With PBEsol+D3, we obtain for KNaSe [F-43m, No. 216] a theoretical VBM–CBM gap of 2.2 eV.
With LDA, we obtain for rock-salt TaC (110) (11.0 Å film) a theoretical VBM–CBM gap of 0.0 eV.
Calculations on the (010) surface of Si2GeN4 [P21/m] (6.0 Å film) with PBE+D3 yield a theoretical VBM–CBM gap of 1.5 eV.
Calculations on MoPt2-type VNi2 with PBEsol yield a theoretical VBM–CBM gap of 0.0 eV.
With HSE06@PBE, we obtain for InSe (001) [Pnnm, No. 58] (6.2 Å film) (remark: doubtful) a theoretical VBM–CBM gap of 1.3 eV. When bulk InSe (γ) is measured, the band gap is 1.25 eV (direct, bulk).
Calculations on the (10-10) surface of wurtzite ZnTe [P63mc] (11.3 Å film) with HSE06@PBE yield a theoretical VBM–CBM gap of 2.4 eV. In the lab, ZnTe (P63mc) shows a band gap of 2.3 eV (nanostructure, micro-photoluminescence of single nanowires at room temperature).
Calculations on ordered Mo0.5W0.5GeSi [I41md, No. 109] with AM05 yield a theoretical VBM–CBM gap of 0.0 eV.
Calculations on CaGe2Sn3O6 [Cm, No. 8] with HSE06@PBE yield a theoretical VBM–CBM gap of 1.9 eV.
Calculations on Sc5AlN6 (100) [C2/m, No. 12] (13.2 Å film) with HSE06+D3(BJ) yield a theoretical VBM–CBM gap of 1.1 eV.
With revTPSS, we obtain for InGa2P2As (010) [Imm2, No. 44] (8.0 Å film) a theoretical VBM–CBM gap of 0.8 eV.
Calculations on ordered In0.5Ga0.5N (11-20) [P3m1, No. 156] (5.0 Å film) with PBEsol yield a theoretical VBM–CBM gap of 0.6 eV. When In0.5Ga0.5N (alloy, wurtzite, P63mc) is measured, the band gap is 1.75 eV (film, 295 K, optical absorption).
With HSE06@PBE, we obtain for Cd6Te3S2Se [Cm, No. 8] a theoretical VBM–CBM gap of 1.2 eV.